| compound | space group | case | theory | calculated energy gap [eV] | experimental value |
|---|---|---|---|---|---|
| ZrCo₂P₂ | I4/mmm, #139 | - | HSE12 | 0.00 | - |
| KCaBr₃ | R3̄, #148 | - | HSE06 | 5.88 | - |
| Ca₃SiO | Imma, #74 | - | CAM-B3LYP | 2.90 | band gap 0.87 eV (powder, diffuse reflectance) |
| BBr3 | P63/m | at 1 GPa | HSE06+D3 | 4.86 | - |
| P₄SeS | P1̄, #2 | - | HSE06+D3(BJ) | 0.77 | - |
| SrHfO₃ | R3̄, #148 | +1% equibiaxial strain in (0001) | HSE06 | 6.09 | unstrained SrHfO3 (cubic perovskite, Pm-3m): band gap 6.1 eV |
| MgMn₃SeTe₃ | C2, #5 | - | LC-ωPBE | 6.96 | - |
| BS | P3̄m1, #164 | - | CAM-B3LYP | 6.33 | BS (rhombohedral layered r-BS, R-3m): band gap 3.1 eV (powder, 300 K, UV-visible absorption spectroscopy) |